HSE06 hybrid DFT run on Ca4IrO6 (R-3c) (remark: doubtful: the cell's symmetry or starting geometry may have kept it from a lower structure) finished: calculated largest spacing between adjacent energy levels near the Fermi level = 2.706 eV
DD-PBE0 run on AgC2N3 (silver dicyanamide) (Pnma), As_C (site 2 of 2), 1 of 16 replaced (remark: doubtful) finished: calculated largest spacing between adjacent energy levels near the Fermi level = 2.439 eV
HSE06 hybrid DFT run on InAlAsSb (P3m1), Si substituting for As (next to 1 Al and 3 In), 1 in 8 finished: calculated largest spacing between adjacent energy levels near the Fermi level = 0.409 eV, calculated energy gap between occupied and unoccupied states = 0.000 eV
HSE06 hybrid DFT run on InAl2BP4 (R3m) finished: calculated largest spacing between adjacent energy levels near the Fermi level = 0.898 eV, calculated energy gap between occupied and unoccupied states = 0.898 eV
r2SCAN meta-GGA run on ZnO2 (zinc peroxide) (Pa-3), Cu_Zn, 1 of 16 replaced finished: calculated largest spacing between adjacent energy levels near the Fermi level = 2.064 eV, calculated energy gap between occupied and unoccupied states = 0.000 eV; vs lab value: ZnO2 (Pa-3): band gap 4.6 eV (nanostructure, optical absorption)
HSE06 hybrid DFT run on MgCdZnO3 (C2/m), Ag substituting for Mg, 1 in 6 (remark: doubtful) finished: calculated largest spacing between adjacent energy levels near the Fermi level = 1.419 eV
HSE06 hybrid DFT run on A-type Y2O3 (P-3m1), Se substituting for O (6-fold site), 1 in 27 finished: calculated largest spacing between adjacent energy levels near the Fermi level = 4.931 eV, calculated energy gap between occupied and unoccupied states = 4.931 eV; vs lab value: undoped Y2O3 (bixbyite, Ia-3): band gap 5.5 eV
HSE06 hybrid DFT run on KNa2Cu3P2 (R-3m), Ag_Cu, 1 of 12 replaced finished: calculated largest spacing between adjacent energy levels near the Fermi level = 1.269 eV, calculated energy gap between occupied and unoccupied states = 1.269 eV
HSE12 run on MgCd2SeTe2 (P3m1) finished: calculated largest spacing between adjacent energy levels near the Fermi level = 1.676 eV, calculated energy gap between occupied and unoccupied states = 1.676 eV
HSE06 hybrid DFT run on Ag8SF6 (R-3), O_F, 1 of 12 replaced finished: calculated largest spacing between adjacent energy levels near the Fermi level = 0.743 eV, calculated energy gap between occupied and unoccupied states = 0.000 eV
DFT (PBEsol) run on AgGaSTe (I212121), Se_Te, 1 of 8 replaced finished: calculated largest spacing between adjacent energy levels near the Fermi level = 0.523 eV, calculated energy gap between occupied and unoccupied states = 0.523 eV
HSE06 hybrid DFT run on CsRbAg2HfSe4 (P2), Ta_Hf, 1 of 4 replaced finished: calculated largest spacing between adjacent energy levels near the Fermi level = 1.841 eV, calculated energy gap between occupied and unoccupied states = 0.590 eV, total spin moment per cell = 1 Bohr magnetons, maximum spin magnetic moment on a single atom = 0.565 Bohr magnetons
r2SCAN meta-GGA run on zinc blende ZnS, Se_Zn, 1 of 27 replaced finished: calculated largest spacing between adjacent energy levels near the Fermi level = 1.514 eV, calculated energy gap between occupied and unoccupied states = 1.514 eV; vs lab value: undoped ZnS (β, F-43m): band gap 3.6 eV (0 K)
HSE06 hybrid DFT run on orthorhombic germanium selenide finished: calculated largest spacing between adjacent energy levels near the Fermi level = 1.354 eV, calculated energy gap between occupied and unoccupied states = 1.354 eV; vs lab value: band gap 1.0 eV (single crystal, optical absorption)
B1WC run on W3MoS6Se2 (P-6m2), neutral Va_Se, 36-site supercell finished: calculated largest spacing between adjacent energy levels near the Fermi level = 1.113 eV, calculated energy gap between occupied and unoccupied states = 1.113 eV
HSE06 hybrid DFT run on Al2TeSe4 (I4/m), neutral Se_Te, 28-site supercell finished: calculated largest spacing between adjacent energy levels near the Fermi level = 2.210 eV, calculated energy gap between occupied and unoccupied states = 2.210 eV